hexagonal Pt$_{2}$B (P6$_{3}$/mmc, #194), strained +3.38% in shear between [0001] and [11$\bar{2}$0] by GGA-PBEsol (remark: without LO-TO splitting) -> highest Γ-point phonon frequency 550 cm^-1
Cs2Na2TiTe4 (C222) by PET-MAD-S 1.6+D3(BJ) (machine-learned potential) -> E$_{form}$ -1.14 eV atom⁻¹
OsNO2F6 (Cmmm), at 6 GPa by CHGNet 0.3.0+D3(BJ) (machine-learned potential) -> lowest ω$_{opt}$(Γ) (< 0 if imaginary) -71.82 cm^-1
orthorhombic In$_{3}$GaSbAs$_{3}$ (Amm2, #38) by SG4 (remark: without LO-TO splitting) -> highest Γ-point phonon frequency 233 cm^-1
trigonal GaBAs$_{2}$ (P3m1, #156), ε$_{biax}$ = +1.2% in the (0001) plane by r²SCAN -> out-of-plane strain normal to (0001) -0.284 %
TaRh2 (Cmmm) by PET-OMat-S (machine-learned potential) (remark: without LO-TO splitting) -> highest Γ-point phonon frequency 222 cm^-1
tetragonal Cu$_{2}$AuSbSe$_{4}$ (I$\bar{4}$2m, #121) by LDA (remark: doubtful: it includes the strain energy of another functional's geometry) -> E$_{form}$ -0.05 eV atom⁻¹
Zr2Pt2GeSi (R3m) by HLE17 -> m$_{h}$* (harmonic average over directions) 0.440 m_e
orthorhombic H$_{5}$NBr$_{2}$ (Imm2, #44), using the H$_{5}$NCl$_{2}$ cell parameters by rVV10 -> lowest ω$_{opt}$(Γ) (< 0 if imaginary) 69.97 cm^-1
rhombohedral MgZnSeTe (R3m, #160) by PET-OMAD-S (machine-learned potential) -> lowest ω$_{opt}$(Γ) (< 0 if imaginary) 43.38 cm^-1, average lattice thermal conductivity at 300 K 10.45 W m⁻¹ K⁻¹, κ$_{L}$ perpendicular to c at 300 K 11.28 W m⁻¹ K⁻¹, c-axis component of the lattice thermal conductivity tensor at 300 K 8.769 W m⁻¹ K⁻¹, mean κ$_{lat}$ of the monoisotopic crystal at T = 300 K 10.78 W m⁻¹ K⁻¹
alpha-krypton difluoride, P = 6 GPa by HISS -> computed bandgap 5.94 eV
cubic Fr$_{2}$NaInF$_{6}$ (Fm$\bar{3}$m, #225) by GGA-PBEsol -> static k value 7.8
trigonal Sb$_{4}$Se$_{4}$BrCl$_{3}$ (P3m1, #156) by r²SCAN -> m$_{e}$* 0.29 m_e
rhombohedral InAl$_{3}$As$_{2}$Sb$_{2}$ (R3m, #160), ε$_{biax}$ = +3% in the (0001) plane by GGA-PBEsol -> computed minimum direct band gap 0.367 eV
rhombohedral ordered Ge$_{0.5}$Si$_{3.5}$C (R3m, #160), P = 4 GPa by PBEsol+D3(BJ) -> density of states N(E) averaged over approximately E$_{F}$ ± 0.2 eV 0.103 states/eV per atom
orthorhombic Sc$_{2}$InGaN$_{4}$ (Cmmm, #65) by WC -> computed minimum direct band gap 0.543 eV
tetragonal Li$_{2}$GaAlO$_{4}$ (I$\bar{4}$, #82) by r²SCAN+D3(BJ) -> computed minimum direct band gap 4.979 eV
rhombohedral InGa$_{3}$BBi$_{5}$ (R3m, #160), using the InGa$_{3}$BSb$_{5}$ cell parameters by r²SCAN -> density of states N(E) averaged over approximately E$_{F}$ ± 0.2 eV 0.089 states/eV per atom
rhombohedral MgVI$_{4}$ (R$\bar{3}$m, #166) by r²SCAN+rVV10 -> highest spin magnetic moment among all atomic sites 2.684 μ_B
rhombohedral Ca$_{2}$RhAl$_{3}$ (R$\bar{3}$m, #166) by HSE -> computed bandgap 0.00 eV
wolframite-type ScTaO4 (P2/c), +1.5% biaxial strain in the (010) plane by GGA-PBEsol -> lowest ω$_{opt}$(Γ) (< 0 if imaginary) 109.7 cm^-1
monoclinic K$_{3}$Al$_{2}$GaSb$_{3}$H$_{3}$ (Cm, #8) by r²SCAN -> static k value 9.6
B2 nickel monoaluminide by PET-OMAD-S (machine-learned potential) (remark: without LO-TO splitting) -> highest Γ-point phonon frequency 297 cm^-1
AlB2-type chromium diboride, +2.25% (11$\bar{2}$0) biaxial strain, out-of-plane dimension fixed by HSE -> density of states N(E) averaged over approximately E$_{F}$ ± 0.2 eV 0.177 states/eV per atom, spin polarization around the Fermi energy 2.74 %, highest spin magnetic moment among all atomic sites 2.542 μ_B, ΔE vs. the undeformed cell 14.75 meV per atom, mean in-plane stress σ$_{∥}$ (positive = tensile) 12.66 GPa [measured: CrB2 (P6/mmm): ordered moment 0.5 μB (for Cr, in a cycloidal order, by neutron scattering, on a very thin sample)]